DFT results

According to MACE-MPA-0+D3(BJ) (machine-learned potential), NaLuO$_2$ (I4$_1$/amd, tetragonal) has an atomic volume of 12.6 A^3/atom.

At the PET-MAD-S 1.6 (machine-learned potential) level, Zr$_2$SnPtS$_8$ (C2/m, monoclinic) shows an atomic volume of 23.0 A^3/atom.

According to PBEsol, ordered Sn$_{0.25}$Ge$_{0.75}$Te (Cm, monoclinic) has an atomic volume of 27.2 A^3/atom.

At the GFN1-xTB (tight binding) level, HfSi$_2$N$_4$ (I$\bar{4}$2d, tetragonal) (remark: doubtful: it relaxed to a cell whose proportions differ from the given one's by over 8%) shows an atomic volume of 11.6 A^3/atom.

At the PET-OMat-S (machine-learned potential) level, Cu$_2$Cd Laves phase (P6$_3$/mmc, hexagonal) shows an atomic volume of 14.8 A^3/atom.

Measurements on InP (F-43m) find a volume of 25.27 Å³/atom (diffraction). At the r²SCAN level, cubic InP (F$\bar{4}$3m, cubic) shows an atomic volume of 25.8 A^3/atom.

According to rev-vdW-DF2, ordered GeSb$_2$S$_{1.5}$Te$_{2.5}$ (Pm, monoclinic) has an atomic volume of 28.3 A^3/atom.

At the r²SCAN level, ordered Cd$_{0.5}$Zn$_{0.5}$Te (Cm, monoclinic) shows an atomic volume of 31.7 A^3/atom.

In experiments on Ir (Fm-3m), the volume is 14.15 Å³/atom (diffraction). At the rSCAN level, fcc Ir (Fm$\bar{3}$m, cubic) shows an atomic volume of 14.2 A^3/atom.

According to r²SCAN, Cu$_2$PdSn (P2$_1$/m, monoclinic) has an atomic volume of 14.8 A^3/atom.

In the lab, AlSb (F-43m) shows a volume of 28.86 Å³/atom (diffraction). At the PET-OMAD-S (machine-learned potential) level, cubic AlSb shows an atomic volume of 29.1 A^3/atom.

At the revPBE level, ordered Zn$_{0.5}$Cd$_{0.5}$O (P$\bar{4}$m2, tetragonal) shows an atomic volume of 14.8 A^3/atom.

At the PW91 level, Sr2ScVO6 (I4/m) shows an atomic volume of 12.5 A^3/atom.

According to r²SCAN, ScYAlN$_3$ (Cc, monoclinic) has an atomic volume of 13.7 A^3/atom.

At the PBEsol level, PbSiGe$_2$ (R3m, rhombohedral) shows an atomic volume of 26.0 A^3/atom.

According to PBEsol, ordered Hg$_{0.5}$Zn$_{0.5}$Se (P3m1, trigonal) has an atomic volume of 25.5 A^3/atom.

When NbS (P-6m2) is measured, the volume is 15.55 Å³/atom (diffraction). At the r²SCAN level, NbS (P$\bar{6}$m2, hexagonal) shows an atomic volume of 15.6 A^3/atom.

At the r²SCAN level, Zn$_2$ScInAl$_2$O$_8$ (C2/m, monoclinic) shows an atomic volume of 10.8 A^3/atom.

At the r²SCAN level, SnZrSi2O8 (Pmmm) shows an atomic volume of 10.3 A^3/atom.

At the SevenNet-l3i5 (machine-learned potential) level, ordered Al$_{0.5}$Ga$_{0.5}$P (P$\bar{4}$m2, tetragonal) shows an atomic volume of 20.8 A^3/atom.

Measurements on ScAg (Pm-3m) find a volume of 19.86 Å³/atom (diffraction). At the PBE level, CsCl-type ScAg shows an atomic volume of 20.4 A^3/atom.

At the LDA level, ordered Cd$_{0.25}$Hg$_{0.75}$I$_2$ (Pmm2, orthorhombic) shows an atomic volume of 38.0 A^3/atom.

When Au (Fm-3m) is measured, the volume is 16.96 Å³/atom (diffraction). At the r²SCAN level, Au (Fm$\bar{3}$m, cubic) shows an atomic volume of 17.8 A^3/atom.

According to PBEsol, ordered CdSnAs$_{0.5}$P$_{1.5}$ (C2, monoclinic) has an atomic volume of 25.8 A^3/atom.

At the r²SCAN level, ordered Cd$_{0.6}$Hg$_{0.2}$Mg$_{0.1}$Zn$_{0.1}$Se (P1, triclinic) shows an atomic volume of 28.0 A^3/atom.

According to r2SCAN+rVV10, CsTl3Sn2Cl12 (P-4m2) has an atomic volume of 27.5 A^3/atom.

According to PBEsol, Hf$_3$CoNiSi$_3$ (Cmc2$_1$, orthorhombic) has an atomic volume of 14.8 A^3/atom.

Experiment gives K4HgAs2 (R-3m) a volume of 37.93 Å³/atom (diffraction). At the PBEsol level, K$_4$HgAs$_2$ (R$\bar{3}$m, rhombohedral) shows an atomic volume of 37.3 A^3/atom.

Measurements on Al2Cu (I4/mcm) find a volume of 14.96 Å³/atom (diffraction). According to PBE, θ-Al$_2$Cu (I4/mcm, tetragonal) has an atomic volume of 15.0 A^3/atom.

According to PBE, AgCuNiSn (Pmn2$_1$, orthorhombic) has an atomic volume of 15.5 A^3/atom.

According to r2SCAN+D3(BJ), Hf2ZrS4Se2 (C2/m) has an atomic volume of 23.4 A^3/atom.

According to PBE, Zn3PbSn2As3P3 (Pmm2) has an atomic volume of 25.2 A^3/atom.